Simulation summary

Meep, on r²SCAN+U with the gap of HSE06 run on YCr2SbO8 [P2_1] finished: wire-grid extinction ratio at 365 nm = 4.2 dB, wire-grid transmittance at 365 nm = 88 %
r²SCAN run on Ca6GeO8 [Fm-3m] finished: formation energy = -2.95 eV per atom
r²SCAN run on ZrFe3Si2 [P6/mmm], (10-11) surface finished: work function = 4.38 eV
r²SCAN, with independent particles run on A15 niobium-tin [Pm-3n] finished: film's extinction coefficient k at 193 nm = 2.40, film's refractive index n at 193 nm = 1.82
HSE run on SrPtO3 [Cmcm] finished: magnetic moment = 0.00 μB per atom
r²SCAN run on Sc4S3 [Cmmm] finished: formation energy = -1.81 eV per atom
r²SCAN run on La2Ni4ZnGe3 [P-4m2] finished: formation energy = -0.64 eV per atom
DD-r²SCANH with spin-orbit coupling run on Ag3InGa2Se6 [I-4] finished: excess of the least direct gap over the band gap by DD-r2SCANH = 0.00 eV
r²SCAN run on HfCu4Cd [F-43m] finished: product of λ and the phonons' mean square energy in r2SCAN = 19 meV², logarithmic mean energy of the phonons that couple = 13.9 meV
r²SCAN+rVV10 run on ZnGaSnSb3 [C222_1] finished: density = 5.68 g/cm³, energy above competing phases = 3 meV/atom, cohesive energy = 2.88 eV/atom
r²SCANh run on zinc blende gallium arsenide finished: volume = 22.6 Å³ per atom; vs experimental value: volume = 22.59 Å³/atom (diffraction)
r²SCAN run on TbMn4Si2 [Cmmm] finished: bulk modulus = 97 GPa